formula & symmetry & system & method & remark & result & measured \\
\hline
Ga3AsP2O12 & C2 & under biaxial strain of -0.8% in the (001) plane & GGA-PBEsol & - & energy relative to the unstrained cell 0.604 meV/atom; mean in-plane stress, positive in tension -0.532 GPa & - \\
Nb3RuCN2 & I4mm & pressure: 6 GPa & GGA-PBEsol & - & volume 11.4 Å³ per atom & - \\
FeCo2 & I4/mmm & - & GGA-PBEsol & - & density of states within about 0.2 eV of the Fermi level 0.796 states/eV per atom; mean Fermi velocity 3.743 10⁵ m/s; spin polarisation near the Fermi level -51.51 %; largest spin moment on one atom 2.587 μB & - \\
KSn3P3 & Pnma & -1.2% uniaxial strain parallel to [010] & GGA-PBE & doubtful & energy relative to the unstrained cell 0.849 meV/atom & - \\
MgSn2O5 & Cmcm & +1% uniaxial strain parallel to [010] & MACE-MPA-0+D3(BJ) (machine-learned potential) & - & energy relative to the unstrained cell 0.767 meV/atom; uniaxial stress, positive in tension 1.871 GPa & - \\
stannite Cu2HgSnSe4 & - & +4.5% uniaxial strain parallel to [001] & SevenNet-l3i5 (machine-learned potential) & - & volume 25.8 Å³ per atom & unstrained Cu2HgSnSe4 (I-42m): volume 24.25 Å³/atom (diffraction) \\
CdIn2Se4 & P-42m & +6.75% shear strain between [110] and [001] & GGA-PBEsol & doubtful & static dielectric constant 12.0 & - \\
InAlO3 & R32 & under biaxial strain of -1.5% in the (0001) plane & HSE06@PBE & - & calculated band gap 4.41 eV & - \\
Zr2GeSiO8 & I-4 & - & DFT-LDA & - & lattice constant a 4.778 Å; lattice constant c 10.40 Å; density 5.750 g/cm³; mean distance to the nearest neighbour 1.780 Å; shortest distance from Zr to its first shell of neighbours 2.100 Å; longest distance from Zr to its first shell of neighbours 2.275 Å & - \\
Ca2TiNbO6 & P4/mmm & - & GGA-PBE & - & density of states within about 0.2 eV of the Fermi level 0.216 states/eV per atom & - \\
LiBiGe2O6 & P4/mmm & pressure: 3 GPa & GGA-PBE & - & lowest optical phonon at the zone centre (negative if imaginary) -225.0 cm⁻¹ & - \\
HfVO4 & Cmmm & - & GGA-PBE & - & volume 11.4 Å³ per atom & - \\
BiSbSe2Te & R3m & +2.4% biaxial strain in the (0001) plane, other dimensions held & DFT-LDA & without LO-TO splitting & highest zone-center phonon 171 cm⁻¹ & unstrained BiSbSe2Te (R3m): highest zone-centre phonon 186.6 cm⁻¹ (5 K, polarised Raman scattering) \\
L21 Cu2CoSn & - & - & r²SCAN & - & density 9.266 g/cm³ & - \\
In2S & Pn-3m & - & rSCAN & doubtful & density of states within about 0.2 eV of the Fermi level 0.567 states/eV per atom & - \\
BP & P-6m2 & - & GGA-PBEsol & - & volume 10.2 Å³ per atom & BP (F-43m): volume 11.68 Å³/atom (diffraction) \\
InGaY2N4 & P-42m & under biaxial strain of -1.5% in the (100) plane & PBE0@PBE & - & calculated band gap 2.22 eV & - \\
ordered GeS0.5Se0.5 & - & isolated sheet, uniaxially strained in-plane by +2%, normal to a shortest lattice vector & GGA-PBEsol & - & lattice constant a 3.808 Å; mean distance to the nearest neighbour 2.442 Å; height between the outermost atoms 2.482 Å; shortest distance from S to its first shell of neighbours 2.368 Å; longest distance from S to its first shell of neighbours 2.515 Å; transverse strain in the plane -0.894 % & - \\
In4Al2As5Sb & Cm & under biaxial strain of -1% in the (100) plane & HSE & - & calculated band gap 0.97 eV & - \\
MnFe2Co4Ni5 & Pmmm & pressure: 8 GPa & r²SCAN+rVV10 & doubtful & volume 10.5 Å³ per atom & - \\
CsCl-type YAu & - & - & GGA-PBEsol & - & density 10.61 g/cm³; mean distance to the nearest neighbour 3.074 Å; lattice constant a 3.550 Å; mean distance from the Au site to its 8 nearest neighbours 3.074 Å & a = 3.559 Å (CsCl type, 298 K) \\
NaLiBi2Se4 & P4mm & - & HSE06@PBE & - & calculated band gap 0.46 eV & - \\
Zr2Nb2WRe & C2/m & - & PBE+rVV10L & - & density of states within about 0.2 eV of the Fermi level 0.623 states/eV per atom & - \\
α-Li2O & - & +2% biaxial (111) strain at constant perpendicular cell length & GGA-PBE & - & calculated band gap 4.59 eV & unstrained Li2O (Fm-3m): band gap 8.0 eV (single crystal) \\
AlGaMgO4 & R3m & - & GGA-PBE & - & lowest optical phonon at the zone centre (negative if imaginary) 127.6 cm⁻¹; mean electronic relative permittivity 3.530; long-wavelength refractive index (mean over directions) 1.879; birefringence (extraordinary less ordinary index) 0.005 & - \\
YNb3C3 & P-6m2 & +3% biaxial strain in the (0001) plane & PET-OMAD-S (machine-learned potential) & doubtful: it relaxed to a cell whose proportions differ from the given one's by over 8% & energy relative to the unstrained cell 9.727 meV/atom; mean in-plane stress, positive in tension 5.221 GPa & - \\
6H-SiC & - & - & RPBE & - & formation energy -0.27 eV per atom & formation enthalpy -65.2 kJ/mol (6H, 298 K) \\
ZrMoN2 & P-3m1 & - & PET-OMat-S (machine-learned potential) & without LO-TO splitting & highest zone-center phonon 531 cm⁻¹ & - \\
FeTaSe4 & P-6m2 & - & rev-vdW-DF2 & - & formation energy -0.52 eV per atom & - \\
SnSiN2O & Cc & - & rev-vdW-DF2 & doubtful & hole mass (harmonic mean over directions) 3.008 m_e & - \\
Ga2SeS & P-6m2 & at 2 GPa & PBE+D3(BJ) & - & calculated smallest direct gap 1.147 eV & - \\
MoPtS4 & P-3m1 & +2% axial strain along [0001] at fixed cross-section & PBE+D3(BJ) & - & density of states within about 0.4 eV of the Fermi level 0.346 states/eV per atom; energy relative to the unstrained cell 0.820 meV/atom; uniaxial stress, positive in tension 0.910 GPa & - \\